DFT results

compound  space group  case  theory  remark  result  measured
monoclinic InGa7Al2As2Sb8  Pm, no. 6  -  DFT-HSE06  doubtful: it includes the strain energy of another functional's geometry  energy of mixing from In4AlAsSb4 and Ga4AlAsSb4 in the R3m structure 9.815 meV/atom  -
cubic ZnN2O6  Pa-3, no. 205  neutral Zn vacancy, 36-site supercell, all Δμ = 0 relative to the elemental phases  DFT-r2SCAN  -  defect formation energy 6.38 eV  -
monoclinic La2CuSi2  C2/m, no. 12  Sn on the Si site (3-fold site), 1 out of 12  DFT-r2SCAN  -  lattice constant a 11.28 Å; lattice constant b 4.307 Å; lattice constant c 10.92 Å; mean distance from the doped site to its 3 nearest neighbours 2.594 Å; change in volume per atom 1.955 %  -
orthorhombic Sc4AsTe3  Cmmm, no. 65  P on the As site, 1 out of 4  DFT-PBEsol  -  density of states within about 0.4 eV of the Fermi level 0.552 states/eV per atom  -
tetragonal MnNi4Ge6  I-42m, no. 121  -  DFT-HSE06  -  density of states within about 0.4 eV of the Fermi level 0.325 states/eV per atom; spin polarisation near the Fermi level -13.31 %; largest spin moment on one atom 4.458 μB  -
rhombohedral FeGa  R-3m, no. 166  In on the Ga site (site 1 of 3), 1 out of 13  r2SCAN+rVV10  -  density of states within about 0.4 eV of the Fermi level 0.464 states/eV per atom; spin polarisation near the Fermi level -61.72 %; net spin moment of the cell 30.77 μB; largest spin moment on one atom 2.702 μB  -
monoclinic Ba2H2Br3Cl  Pm, no. 6  -  DFT-PBEsol  -  mean electronic relative permittivity 3.430; long-wavelength refractive index (mean over directions) 1.852  -
Pd3NiS4  P42/m  neutral Pd vacancy (site 1 of 2), 32-atom cell  r2SCAN+rVV10  -  computed widest gap near the Fermi level 0.263 eV; computed gap between filled and empty levels 0.000 eV  -
tetragonal Ca3W2N6  I4/mmm, no. 139  (101) surface, 7.6 Å thick film  HISS+SOC  doubtful: this k-mesh is coarse for a metal  electron affinity 3.03 eV  -
rhombohedral Ti3AlC  R-3m, no. 166  Se on the C site, 1 out of 7  SG4  doubtful: it includes the strain energy of another functional's geometry  substitution energy 2.83 eV  -
ScBN2  P3m1  (11-20) surface, 6.1 Å film  DFT-r2SCAN  -  surface energy -1.02 J/m2  -
rhombohedral MgMn2SnO6  R3, no. 146  Cl on the O site (site 1 of 2), 1 out of 24  PBEsol+U  -  net spin moment of the cell 33 μB; largest spin moment on one atom 4.538 μB  -
Bi2Sb2S3Se3  Pmc21  sheet, 2 layers  rVV10  -  mean electron mass 0.29 m_e  -
orthorhombic SiSe2  Ibam  Sb substituting for Si, 1 in 16  r2SCAN+D3(BJ)  -  net spin moment of the cell 1 μB; largest spin moment on one atom 0.195 μB  -
monoclinic Ge7SSe2Te4  Cm, no. 8  neutral Ge antisite on the Te site (site 4 of 4), 42 atoms per supercell  DFT-HSE06  -  computed widest gap near the Fermi level 0.272 eV  -
tetragonal CrPt5  P4/mmm, no. 123  (110) surface, 3.8 Å thick film  DFT-r2SCAN  doubtful  work function 5.49 eV  -
cubic calcium fluoride (CaF2)  Fm-3m, no. 225  (311) surface, 11.5 Å thick film  HISS  -  computed smallest direct gap 8.547 eV  bulk CaF2 (Fm-3m): smallest direct gap 12.1 eV (far-UV reflectance)
orthorhombic Sr2Ir3AgGa4  C222, no. 21  Hg on the Ga site (site 3 of 3), 1 out of 12  SOGGA  doubtful: it includes the strain energy of another functional's geometry  substitution energy 1.13 eV  -
monoclinic Y8FeGa2  C2/m, no. 12  (110) surface, 4.8 Å thick film  HSEsol  doubtful: it includes the strain energy of another functional's geometry  surface energy 0.96 J/m2  -
tetragonal Al5P2Sb3  I-4m2, no. 119  neutral Cu interstitial defect, 50-site supercell, all Δμ = 0 relative to the elemental phases  DFT-PBEsol  -  defect formation energy 1.37 eV  -
trigonal NbTi2Si3C6  P3m1, no. 156  -  BEEF-vdW  -  density of states within about 0.4 eV of the Fermi level 0.262 states/eV per atom  -
V2W3C2N3  P3m1  -  DFT-r2SCAN  -  density of states within about 0.4 eV of the Fermi level 0.232 states/eV per atom  -
rhombohedral scandium bromide (ScBr3)  R-3, no. 148  2D sheet, 2-layer  rVV10  -  ionization energy 7.23 eV  -
trigonal ScAu2AgGa2  P-3m1, no. 164  -  DFT-PBEsol  -  elastic constant C33 132.0 GPa; elastic constant C44 26.20 GPa; Poisson's ratio (Hill average) 0.365; longitudinal speed of sound in a polycrystal 3.808 km/s; transverse speed of sound in a polycrystal 1.755 km/s; elastic Debye temperature 228.2 K  -